Computed values

Formula, Space group, System, Method, Remark, Result, lab value
TaRhCu4, F-43m, "neutral Cu-on-Ta antisite, 24-atom cell, from the pure elements", DFT-HSE06, doubtful: it includes the strain energy of another functional's geometry, defect formation enthalpy ΔHf 1.84 eV, -
Cs2TlAs, Amm2, "(010) surface, 5.6 Å film", DFT-r2SCAN, -, computed minimum direct band gap 0.805 eV, -
Sc4AsTe4, "C2/m, No. 12", "(010) slab, 6.0 Å thick layer", DFT-HSE06, -, computed Eg 0.00 eV, -
PoGa2Se4, "I4/m, No. 87", "(101) slab, 9.7 Å thick layer", TASK, -, VBM depth below vacuum 5.83 eV, -
Cs5CuBi2, "R-3m, No. 166", "(10-10) slab, 9.3 Å thick layer", DFT-PBEsol, -, work function Φ 2.03 eV, -
In6NP5, "P3m1, No. 156", "As(N), 1-in-4 replacement", MACE-MPA-0 (machine-learned potential), -, energy of substitution -1.93 eV, -
Pd2NiSn4, "R-3m, No. 166", "(10-11) slab, 10.8 Å thick layer", DFT-r2SCAN, -, mean distance to the closest neighbouring atom 2.631 Å; slab thickness between the outermost nuclei 9.235 Å; shortest interatomic distance d_min 2.537 Å, -
Ba4BiI5, "Immm, No. 71", "neutral V(I) (6-fold site), supercell of 30 atoms", WC, -, computed largest Eg near the Fermi energy 1.399 eV; computed energy gap between occupied and unoccupied states 0.000 eV, -
body-centered cubic V, -, "(111) slab, 12.0 Å thick layer", DFT-r2SCAN, -, density of states N(E) averaged over approximately EF ± 0.2 eV 1.597 states/eV per atom, -
scheelite-type LiScF4, -, "(001) slab, 12.5 Å thick layer", HSE12s, -, computed minimum direct band gap 9.216 eV, -
Nb3S4, "P-3m1, No. 164", -, r2SCAN+D3(BJ)-ATM+SOC, -, density of states N(E) averaged over approximately EF ± 0.2 eV 0.306 states/eV per atom, -
Au4In4Bi3Sb, "Cm, No. 8", "neutral In(i), 36-atom cell, chemical potentials of the pure elements", DFT-r2SCAN, doubtful: it includes the strain energy of another functional's geometry, defect formation enthalpy ΔHf 1.66 eV, -
BaAu2GaAl, "Cmme, No. 67", "Pt(Au) (5-fold site), 1-in-12 replacement", MS1, -, density of states N(E) averaged over approximately EF ± 0.4 eV 0.532 states/eV per atom, -
Hf4GeSi, P4/mcc, "(101) surface, 8.1 Å film", DFT-PBEsol, -, work function Φ 3.60 eV, -
Mg2Zn3STe4, "R3m, No. 160", "(11-20) slab, 6.4 Å thick layer", DFT-HSE06, -, computed minimum direct band gap 2.860 eV, -
KScTe4, "P4/nbm, No. 125", -, DFT (LDA), -, heat of formation -0.87 eV atom⁻¹, -
Ga8N, "I4/mmm, No. 139", -, DFT-PBEsol, -, average volume per atom 16.5 Å3/atom, -
Ta3NbW5, "Imm2, No. 44", -, r2SCAN+D3(BJ)-ATM, -, density of states N(E) averaged over approximately EF ± 0.4 eV 0.643 states/eV per atom; Nb4W5–Ta4W5 mixing energy (I4/mmm endmembers as reference) 1.020 meV atom⁻¹, -
Au2AgZn4, "R-3m, No. 166", "(0001) slab, 13.8 Å thick layer", HSE12s, doubtful: it includes the strain energy of another functional's geometry, surface formation energy 0.84 J/m2, -
CaIn2Ir4Sn4, "I-42m, No. 121", "(001) slab, 14.5 Å thick layer", DFT-PBEsol, -, work function Φ 4.69 eV, -
WZ InP, -, -, DFT-HSE06, -, computed largest Eg near the Fermi energy 1.442 eV; computed energy gap between occupied and unoccupied states 1.442 eV, "InP (P63mc): band gap 1.42 eV (nanostructure, 300 K, photoluminescence)"
YbNi4As2, P42/mnm, "(001) surface, 9.2 Å film", DFT-PBEsol, -, surface formation energy 1.79 J/m2, -
rutile SnO2, -, "Be(Sn), 1-in-16 replacement", DFT-PBEsol, "doubtful: the moment doesn't fit the electron count, so bands are partly filled on this k-mesh", total spin moment per cell 1.549 Bohr magnetons; maximum spin magnetic moment on a single atom 0.348 Bohr magnetons, -
V2ZnN, "R-3m, No. 166", "(11-20) slab, 8.6 Å thick layer", DFT-PBEsol, -, surface formation energy 2.54 J/m2, -